formula	symmetry	system	experimental value	theory	remark	result
MgCu2WN4	I-42m	ε = +3% along [100], all other strain components zero	-	PET-MAD-S 1.6 (machine-learned potential)	-	energy difference ΔE with respect to the unstrained lattice 6.680 meV/atom; uniaxial normal stress (compression negative) 5.910 GPa
C2Cl4N3As	Cmcm	-	-	rVV10	-	m_e* 1.48 m_e
ZnSnBi2	Fm-3m	-	-	PBEsol	-	formation enthalpy 0.16 eV per atom
NaIn2LaP2	P-3m1	same cell size and shape as NaLi2LaP2	-	HSE06	-	DOS within ~0.2 eV of E_F 0.287 states/eV per atom
TaC (tantalum carbide)	P63/mmc	-	TaC (Fm-3m): volume 11.04 Å³/atom (diffraction)	r2SCAN	-	volume 13.1 Å³/atom
Mn2Pt3Ni3	Cm	-	-	HSE06	not the ground state	volume 13.9 Å³/atom
ordered Hf2.5Ti1.5W3	Pm	-	-	BEEF-vdW	doubtful: it includes the strain energy of another functional's geometry	formation enthalpy 0.11 eV per atom
Ba2Nb5O9	P4/mmm	+2% biaxial strain parallel to (001)	-	r2SCAN	-	(001) out-of-plane strain -1.254 %